MgZnSn₂O₆ in R3, at 6 GPa by GLLB-SC → theoretical lowest direct band-gap energy E_dir 4.492 eV
VNbN₂ in P3m1, at 6 GPa by r2SCAN → volume 12 Å³/atom
ZrSi₅N₈ in Pm by PBE0@PBE → theoretical lowest direct band-gap energy E_dir 4.796 eV
CuLaOTe in P4/nmm by r2SCAN → theoretical band-gap energy 1.5 eV [measured: band gap = 2.4 eV (powder, optical measurement)]
NaLiTa₂Se₆ in R3 by LDA → lowest zone-center optical phonon frequency (negative if imaginary) -25.74 cm-1
HfSi₄C₅ in R3m by GFN1-xTB (tight binding) → lowest zone-center optical phonon frequency (negative if imaginary) 54.84 cm-1
CdHgSTe in R3m, +3% biaxial strain in the (0001) plane, other dimensions held by Stillinger-Weber (force field) (remark: without LO-TO splitting) → highest phonon wavenumber at q = 0 (without LO–TO splitting) 305 cm-1
hafnium nitride in P6₃/mmc by PBEsol → average DOS within approximately ±0.2 eV of the Fermi level 0.256 states/eV per atom, mean Fermi velocity ⟨vF⟩ 5.088 10⁵ m/s
L11 PtCu by LDA → formation energy per atom -0.1 eV atom⁻¹
Au2BiSbS4 in Cc, +1.5% uniaxial strain along [001] by HSE06 (remark: doubtful: the cell may not be fully relaxed) → theoretical lowest direct band-gap energy E_dir 2.347 eV
alpha-Ti in P63/mmc by PET-OMat-S (machine-learned potential) → Voigt–Reuss–Hill shear modulus 60.30 GPa, Hill Young's modulus EH 152.5 GPa, elastic modulus C11 196.1 GPa, elastic modulus C12 45.58 GPa, elastic modulus C13 72.09 GPa, elastic modulus C33 202.6 GPa [measured: shear modulus = 44 GPa (α (hcp), 293 K), Young's modulus = 106 GPa (tensile), C11 = 162 GPa (hexagonal, single crystal, 298 K), C12 = 92 GPa (α, hexagonal close-packed, single crystal, 298 K, adiabatic), C13 = 69 GPa (hcp alpha, single crystal, ultrasonic), C33 = 181 GPa (hcp alpha, single crystal, ultrasonic)]
CdZnTe2 in Cm, -1.5% biaxial strain in the (001) plane by MACE-MPA-0+D3(BJ) (machine-learned potential) → E_strain 2.641 meV/atom, average in-plane stress (σxx + σyy)/2 (tensile > 0) -0.900 GPa
Ag₂ZnIn₂S₅ in P3m1, +1.5% biaxial strain in the (0001) plane by PBE+D3(BJ) → average DOS within approximately ±0.4 eV of the Fermi level 0.321 states/eV per atom, E_strain 2.487 meV/atom, average in-plane stress (σxx + σyy)/2 (tensile > 0) 1.072 GPa
yttrium niobate in P-4m2, at 20 GPa by r2SCAN → orientationally averaged effective hole mass (harmonic average) 1.290 m0
TeSnO4 in Cmmm by LDA+U → orientationally averaged effective hole mass (harmonic average) 0.612 m0
cadmium iodide, two-dimensional (2D) nanosheet, +2% biaxial strain in its plane by WC → me* 0.50 m0
HfZr3O8 in I-42m, at 3 GPa by SevenNet-l3i5+D3(BJ) (machine-learned potential) → lowest zone-center optical phonon frequency (negative if imaginary) 78.36 cm-1
Mg₂Br₃F, two-dimensional (2D) nanosheet by rev-vdW-DF2 (remark: doubtful) → VBM depth below vacuum 6.4 eV
R8 silicon in R-3, +0.5% biaxial strain in the (0001) plane by spline MEAM (force field) (remark: doubtful: this method may have relaxed the cell to another structure than the given one; without LO-TO splitting) → highest phonon wavenumber at q = 0 (without LO–TO splitting) 561 cm-1 [measured: unstrained Si (Fd-3m): highest zone-centre phonon = 520 cm⁻¹ (Raman scattering)]
CuPt-ordered GaP₀.₅As₀.₅, +1.5% uniaxial strain along [11-20] by PBEsol+D3(BJ) → theoretical band-gap energy 1.0 eV [measured: unstrained GaP0.5As0.5 (alloy, F-43m): band gap = 2.0 eV (300 K)]
CdMnS₂ in P-3m1 by r2SCAN (remark: not the ground state) → largest local magnetic moment (spin contribution) 4.432 μB
barium magnesium fluoride in R-3m by PBEsol → formation energy per atom -3.5 eV atom⁻¹
PbCdI₄ in P4/mmm by LDA → formation energy per atom -0.7 eV atom⁻¹
MnFe₆Pt in P4/mmm, +1% uniaxial strain along [110] by PBEsol → avg. transverse strain εT -0.348 %